- trigonal GaAlB2N4 [P3m1, No. 156], +1.5% biaxial strain in the (0001) plane, other dimensions held: DFT-PBEsol hole mass (harmonic mean over directions) 1.053 m_e, energy relative to the unstrained cell 6.579 meV/atom, mean in-plane stress, positive in tension 8.428 GPa
- tetragonal CoCu2 [I4/mmm, No. 139], +2% biaxial strain in the (110) plane, other dimensions held: vdW-DF-cx magnetic moment 0.53 μB/atom
- bcc Fe [Im-3m]: DFT-r2SCAN (remark: doubtful) Poisson's ratio (Hill average) 0.326, longitudinal speed of sound in a polycrystal 5.858 km/s [expt.: Poisson's ratio = 0.3 (bcc), longitudinal speed of sound = 5950 m/s (polycrystal, electrolytic)]
- monoclinic ScAlB2N4 [Pm, No. 6], -3% uniaxial strain along [001]: r²SCAN0 calculated smallest direct gap 4.550 eV
- trigonal Ti2YScO6 [P3m1, No. 156]: DFT-PBE density of states within about 0.2 eV of the Fermi level 0.409 states/eV per atom, spin polarisation near the Fermi level 93.25 %, largest spin moment on one atom 0.910 μB
- rhombohedral AgCuNiSn [R3m, No. 160]: DFT-PBEsol volume 14.8 Å³/atom
- LiCrS2 [C2/m]: PET-OMat-S (machine-learned potential) formation energy -1.02 eV/atom
- NaCl-type technetium mononitride: DFT-PBEsol (remark: doubtful: it includes the strain energy of another functional's geometry) energy relative to the NiAs type structure 443.8 meV/atom
- trigonal SnSi5C3Ge3 [P3m1, No. 156]: DFT-PBEsol formation energy 0.13 eV/atom
- rhombohedral CoCu [R-3m, No. 166]: AM05 density of states within about 0.2 eV of the Fermi level 1.000 states/eV per atom, mean Fermi velocity 3.409 10⁵ m/s, spin polarisation near the Fermi level -64.94 %, largest spin moment on one atom 1.576 μB
- rhombohedral Ag5Ge2 [R-3m, No. 166], +1% biaxial strain in the (10-10) plane: SCAN density of states within about 0.2 eV of the Fermi level 0.312 states/eV per atom, energy relative to the unstrained cell 0.938 meV/atom, mean in-plane stress, positive in tension 0.752 GPa
- cubic lanthanum aluminum oxide, -2% biaxial strain in the (001) plane: DFT-PBE density 6.572 g/cm³, mean distance to the nearest neighbour 2.036 Å, shortest distance from O to its first shell of neighbours 1.868 Å, longest distance from O to its first shell of neighbours 1.936 Å, strain normal to the (001) plane 1.562 % [expt.: unstrained LaAlO3 (perovskite, R-3c): density = 6.532 g/cm³ (from unit-cell volume)]
- cubic Li3Zn [Fm-3m, No. 225]: DFT (LDA) elastic constant C44 27.50 GPa, Poisson's ratio (Hill average) 0.328
- trigonal In3GaTe2Se2 [P3m1, No. 156], -1% biaxial strain in the (0001) plane: PBE+D3(BJ) volume 30.6 Å³/atom
- monoclinic CuZn5O6 [Cm, No. 8]: DFT-r2SCAN largest spin moment on one atom 0.626 μB
- SnSi5C6 [P3m1], -3% uniaxial strain along [1-100]: GFN1-xTB (tight binding) volume 11.4 Å³/atom
- antifluorite potassium telluride, +2.25% shear strain between [001] and [110]: DFT (LDA) electron effective mass 0.28 m_e
- β-Si3N4 [P63/m], at 5 GPa: DFT-PBEsol lowest optical phonon at the zone centre (negative if imaginary) 169.9 cm⁻¹, mean electronic relative permittivity 4.285 [expt.: Si3N4 (P63/m) at ambient pressure: electronic permittivity = 4]
- cubic cesium lead trichloride [Pm-3m, No. 221]: SCAN calculated smallest direct gap 2.303 eV
- orthorhombic Rh5CoAl6 [Cmmm, No. 65]: PET-OMat-S (machine-learned potential) formation energy -0.99 eV/atom
- cadmium(II) chloride (CdCl2), freestanding sheet: PET-MAD-S 1.6 (machine-learned potential) mean in-plane Young's modulus of the sheet 27.41 N/m
- orthorhombic HfWSbP [Imm2, No. 44], +1.2% biaxial strain in the (001) plane: DFT-PBEsol density of states within about 0.2 eV of the Fermi level 0.163 states/eV per atom
- orthorhombic ordered Sn0.25Si0.75 [Fmm2, No. 42], +1% uniaxial strain along [001]: DFT (LDA) (remark: without LO-TO splitting) highest zone-center phonon 482 cm-1
- tetragonal Au2O2Se [I4/mmm, No. 139]: DFT (LDA) lowest optical phonon at the zone centre (negative if imaginary) -228.0 cm⁻¹